Ti3Fe3CN5 [P3m1]
functional: r2SCAN meta-GGA
magnetic moment: 0.55 μB per atom

monoclinic Ag7 Au1 [C2/m]
functional: DFT (PBEsol)
atomic volume: 16.7 Å³ per atom

cubic Cu3 Ti1 [Fm3̄m]
functional: vdW-DF2
remark: doubtful: it includes the strain energy of another functional's geometry
E_f: 0.00 eV per atom

M-YTaO4 [C2/c]
functional: SevenNet-l3i5 (machine-learned potential)
atomic volume: 12.6 Å³ per atom
measured: YTaO4 (P2/c): volume = 12.25 Å³/atom (diffraction)

Fe4Pt [I4/m], spins 120° spiral
functional: AM05
largest on-site spin moment: 2.234 μ_B
energy relative to the FM-initialized state: 269.4 meV per Fe atom

orthorhombic Co1 Fe1 Ir2 [Pmmn]
functional: PET-OMat-S (machine-learned potential)
bulk modulus K: 167 GPa

tetragonal Cu2 Ir1 Mo4 Rh1 [P4/mmm]
functional: mBEEF
DOS within ~0.2 eV of E_F: 1.037 states/eV per atom

tetragonal In2 S4 Sr1 [I422]
functional: MS2
m_e*: 0.30 mₑ

hexagonal As2 La2 Pt1 [P6₃/mmc]
functional: HSE06 hybrid DFT
calculated E_gap: 0.00 eV

RuNiCuAl [P4mm]
functional: vdW-DF-cx
remark: doubtful: it includes the strain energy of another functional's geometry
E_f: -0.08 eV per atom

chalcopyrite ZnSiP2 [I-42d], +1.6% biaxial strain in the (001) plane, other dimensions held
functional: HSE06 hybrid DFT
calculated minimum direct band gap: 1.973 eV
hole eff. mass (directional harmonic avg.): 0.291 mₑ
total energy per atom referenced to zero strain: 6.095 meV/atom
mean in-plane stress σ_∥ (positive = tensile): 3.088 GPa
measured: unstrained ZnSiP2 (I-42d): smallest direct gap = 2.96 eV (300 K, electroreflectance), hole mass = 0.4 m_e (300 K, Hall effect)

monoclinic Al1 Ca2 Co1 O6 [C2/m]
functional: vdW-DF2
DOS within ~0.2 eV of E_F: 0.468 states/eV per atom
spin polarization near E_F: -98.06 %
largest on-site spin moment: 1.076 μ_B